Calculated properties

MnCoIn [I4mm] | MACE-MPA-0 (machine-learned potential) | volume: 15.0 Å³ per atom
Ba2Ag4CuGe3 [P-4m2] | PET-OMAD-S (machine-learned potential) | volume: 21.9 Å³ per atom
KLaSn2O6 [P4/mmm] | vdW-DF-cx | volume: 13.8 Å³ per atom
CO2 [P42/mnm], under an applied pressure of 4 GPa | rVV10 | volume: 11.3 Å³ per atom [experimental value: CO2 (Pa-3) at ambient pressure: volume = 14.82 Å³/atom (150 K, diffraction)]